Computed values

LDA predicts that Ta2NbW5 [Pmm2] (remark: doubtful: it includes the strain energy of another functional's geometry) has a ΔE_f of 0.1 eV atom⁻¹.
r²SCAN predicts that orthorhombic CuSnSb [Pmn21] has a λ of 0.569 and an electronic mean free path at T = 300 K of 7.545 nm.
r²SCAN+rVV10 gives HRhS2 [Pmn21] a calculated minimum direct band gap of 0.674 eV.
GGA-PBEsol predicts that orthorhombic Y2Mn2FeCoGe4 [C222] has a DOS near E_F (about ±0.2 eV) of 0.588 states/eV per atom, a near-E_F spin polarization of -18.05 % and a maximum local spin moment of 2.364 μB.
GGA-PBEsol predicts that MgSnZn2Te4 [C2/m] has a ΔE_f of -0.4 eV atom⁻¹.
HSE gives tetragonal In4PAs2Sb [P-42m] a calculated minimum direct band gap of 0.294 eV.
HSE06+D3 predicts that rhombohedral HfSeH2 [R-3m] ((0001) plane strained biaxially by -3%) has a calculated E_gap of 1.0 eV.
LDA gives tetragonal GaB4P4Sb [I-4] an electron effective mass of 0.31 mₑ.
GGA-PBEsol gives tetragonal Pb3ZnSe4 [P4/mmm] a ΔE_f of -0.4 eV atom⁻¹.
vdW-DF-C09 gives tetragonal LaRhAu2 [I4/mmm] (remark: without LO-TO splitting) a highest phonon wavenumber at q = 0 (without LO–TO splitting) of 178 cm^-1.
TPSS gives cubic BaY3Pd [Pm-3m] a ΔE_f of -0.2 eV atom⁻¹.
r²SCAN gives rhombohedral KBe2BO3F2 [R32] ((10-10) plane strained biaxially by -0.75%) (remark: without LO-TO splitting) a highest phonon wavenumber at q = 0 (without LO–TO splitting) of 1322 cm^-1.
GGA-PBEsol predicts that tetragonal CaScP [P4/nmm] has a bulk modulus B_0 of 63 GPa.
When unstrained AuCrS2 (R3m) is measured, the volume is 18.78 Å³/atom (diffraction). r²SCAN50 gives rhombohedral AuCrS2 [R-3m] ((10-10) plane strained biaxially by -2%) a volume per atom of 19 Å³ per atom.
Experimentally, unstrained TiCu (amorphous) has a density of 6.25 g/cm³. Experimentally, unstrained TiCu (γ, B11, P4/nmm) has a = 3.11, c = 5.89 Å. r²SCAN predicts that gamma-TiCu ((110) plane strained biaxially by -3%) has a lattice parameter along the a axis of 3.086 Å, a unit-cell edge length c of 5.686 Å, a crystal density of 6.840 g/cm^3, a mean NN distance of 2.505 Å, a shortest bond length from Cu to its first coordination sphere of 2.470 Å and a longest Cu–X distance (X = first-shell neighbor) of 2.642 Å.
GAM predicts that monoclinic Zn4TaNbN6 [Cm] has a mean clamped-ion dielectric constant of 6.698 and a mean long-wavelength refractive index of 2.588.